Crystal & Space group & System & measured & Theory & Remark & Computed band gap [eV] \\
\hline
NaMoO2 & R-3m & (11-20) surface, 5.7 Å film & - & r²SCAN & doubtful: the gap is so narrow that the bands may be crossed or inverted & 0.11 \\
AlInCs₂Br₄Cl₂(100) surface & I4/mmm, tetragonal & 7.9 Å film & - & HSE06@PBE & doubtful: the cells may differ in a second way, such as a distortion that only some of them made, so their differences needn't come from the stated change & 4.16 \\
diantimony triselenide & Pnma, orthorhombic & two-dimensional structure, 2 layers & bulk Sb2Se3 (Pnma): band gap = 1.2 eV (300 K) & HSE & - & 1.22 \\
Ga₂InScO₆(101̄0) surface & P3̄m1, trigonal & 11.5 Å film & - & GGA-PBEsol & - & 1.89 \\
barium tritelluride(100) surface & P4̄2₁m, tetragonal & 15.8 Å film & - & GGA-PBE & - & 0.91 \\
ordered Al₀.₇₅In₀.₂₅Sb & P4̄3m, cubic & - & - & revPBE & - & 0.84 \\
Sb₄SSe₂Te₃ & Cm, monoclinic & - & - & HSEsol & doubtful: the step to a band edge, which was taken from another method's bands, may not hold here & 0.28 \\
ordered Sn₀.₅Ge₀.₅Te(010) surface & Cm, monoclinic & 12.9 Å film & - & GGA-PBEsol & - & 0.47 \\
ordered Ga₀.₂₅Al₀.₇₅As(010) surface & Cm, monoclinic & 9.9 Å film & bulk Ga0.25Al0.75As (alloy, F-43m): band gap = 2.0 eV (300 K, indirect, Schottky barrier photoresponse) & HSE06@PBE & - & 2.10 \\
NbTaHf₂C₄(110) surface & P4/mmm, tetragonal & 6.8 Å film & - & GGA-PBE & - & 0.00 \\
indium(II) sulfide & C2/m, monoclinic & two-dimensional structure, 2 layers & bulk InS (Pnnm): band gap = 1.9 eV (single crystal, 300 K, optical measurements) & HSE06@PBE & - & 2.64 \\
Ag₆ScZr & P6̄m2, hexagonal & - & - & GGA-PBEsol & - & 0.00 \\
Pt2Ni3Cu & P2/m & (001) surface, 6.2 Å film & - & LDA & - & 0.00 \\
ordered Si₀.₅Ge₀.₅(112̄0) surface & R3̄m, rhombohedral & 7.9 Å film, hydrogen-capped & Si0.5Ge0.5 (alloy, amorphous): optical gap = 1.45 eV (film, hydrogenated a-Si,Ge:H, about 50 at.% Ge, glow discharge, Tauc plot) & HSE & - & 1.80 \\
α-tin(II) oxide & - & - & band gap = 0.7 eV (indirect, optical absorption) & revPBE+D3(BJ) & - & 0.00 \\
stishovite (silicon(IV) oxide) & - & (100)-oriented surface, 8.5 Å film & bulk SiO2 (P42/mnm): optical gap = 8.75 eV (single crystal, 290 K, optical absorption threshold) & MS2 & - & 5.05 \\
antifluorite dilithium selenide & Fm3̄m, cubic & - & - & PBE+D3(BJ) & - & 2.92 \\
gallium(III) antimonide & - & - & band gap = 0.7 eV (sphalerite) & r²SCAN & - & 0.39 \\
lonsdaleite elemental silicon & - & - & band gap = 1.2 eV (4-layer polytype, optical transmission) & PW91 & - & 0.53 \\
manganese thiophosphate & C2/m, monoclinic & - & optical gap = 3.0 eV (monoclinic) & rev-vdW-DF2 & not the ground state & 0.00 \\
titanium(III) nitride & - & - & band gap = 0 eV (rock-salt (B1), a metal, no gap) & vdW-DF & - & 0.00 \\
In₂NP & - & film, in (100) orientation,, about 8 Å thick (on the ordered crystal's own axes), with As for the outermost P & - & HSEsol & - & 1.59 \\
InCu₂AlO₄(112̄0) surface & P3̄m1, trigonal & 7.8 Å film & - & HSE & - & 1.48 \\
thallium monoiodide(001) surface & Fm3̄m, cubic & 10.7 Å film & bulk TlI (Cmcm): band gap = 2.8 eV & SCAN & - & 2.71 \\